* Ga₄NAs₃ (space group P-43m): PET-OMAD-S (machine-learned potential) B0 82 GPa
* TaNb (space group Pm-3m): PW91 B0 185 GPa
* hexagonal MoP, at 2 GPa: PET-OMAD-S (machine-learned potential) B0 228 GPa; vs experiment: MoP (WC-type hexagonal, P-6m2): bulk modulus 213 GPa (powder, 300 K, high-pressure synchrotron XRD)
* TaMo₂Pt (space group P4₂/mmc): EAM (force field) B0 244 GPa
* MgZnS₂ (space group P-4m2): PET-OMAD-S (machine-learned potential) B0 65 GPa
* half-Heusler TaFeSb (space group F-43m): WC B0 190 GPa
* B2 WMo: DFT-PBEsol B0 305 GPa
* NaNbS₂ (space group P6₃/mmc): DFT-PBEsol B0 83 GPa
* Ge3Si (space group P-4m2), +1.5% uniaxial strain along [001]: DFT-PBEsol B0 72 GPa
* L21 ScCu₂In: DFT (LDA) B0 124 GPa
* HfSiC₂ (space group P3m1): DFT-PBEsol B0 172 GPa
* SrMg2Sb2 (space group C2/m): PET-OMAD-S (machine-learned potential) B0 38 GPa